First-principles data

[EAM (force field)] intermetallic Pt4Cu3Al [I4/mmm], (001) biaxial strain, ε = -1% (remark: doubtful: it relaxed to a cell whose proportions differ from the given one's by over 8%): V/N = 13.3 Å³ per atom
[r2SCAN] MgCd3SeTe3 [Cm]: V/N = 33.1 Å³ per atom
[PET-OMat-S (machine-learned potential)] PbMnCdF6 (lead manganese cadmium fluoride) [P312]: isotropic shear modulus μ (Hill approximation) = 20.12 GPa, VRH Young's modulus = 54.16 GPa, elastic tensor component C11 = 95.33 GPa, elastic tensor component C12 = 54.50 GPa, elastic tensor component C13 = 49.07 GPa, elastic tensor component C33 = 57.65 GPa
[r2SCAN] NbMoTi2O8 (niobium molybdenum titanium oxide) [C222], under biaxial strain of -4.5% in the (001) plane, other dimensions fixed: net spin moment = 0.24 μB/atom
[HSE06] intermetallic Ta7Pd [Pm-3]: heat of formation = -0.13 eV/atom
[r2SCAN+SOC] intermetallic MgTi3Ru4 [R-3m], (0001) biaxial strain, ε = -1%: calculated band gap E_g = 0.00 eV
[r2SCAN+D3(BJ)] CCl3F3Si [C2/m]: V/N = 20.7 Å³ per atom; vs experimental value: volume = 21.24 Å³/atom (diffraction)
[TASK] PN2F5 [Immm] (remark: doubtful): electron band mass = 4.75 m_e
[MACE-MPA-0 (machine-learned potential)] Pb3Mg2Se5 (lead magnesium selenide) [R-3m], (11-20) biaxial strain, ε = +1%: ΔE vs. the undeformed cell = 1.320 meV/atom, mean in-plane normal stress in the tension-positive convention = 0.793 GPa
[MS1] HfV3Pb2C2 (hafnium vanadium lead carbide) [P3m1] (remark: doubtful: it includes the strain energy of another functional's geometry): heat of formation = -0.30 eV/atom
[HSE06+BSE] C3H12AlN [R3m], at p = 1 GPa: E_b^exc of the direct-exciton ground state = 1.859 eV, E_opt (first bright exciton) = 4.983 eV, n at 589 nm including e–h interaction = 1.708
[PET-OMat-S (machine-learned potential)] intermetallic Ti3MnPd4 [P4/mmm], (001) biaxial strain, ε = -2.4%: V/N = 14.9 Å³ per atom